Computed values

compound & space group & case & theory & remark & result & measured \\
\hline
MnP-type ZrTe & Pnma & +1% uniaxial strain along [100] & PBE & - & lattice constant a 7.484 Å; lattice constant b 3.770 Å; lattice constant c 6.974 Å; density 7.387 g/cm³; mean distance to the nearest neighbour 2.886 Å; shortest distance from Zr to its first shell of neighbours 2.886 Å & ZrTe (Pnma): a = 7.391, b = 3.772, c = 6.943 Å (293 K, diffraction, on the paper's own axes) \\
Ge1 Hf3 O8 & Cm & - & PBE & doubtful: it includes the strain energy of another functional's geometry & formation energy -3.04 eV/atom & - \\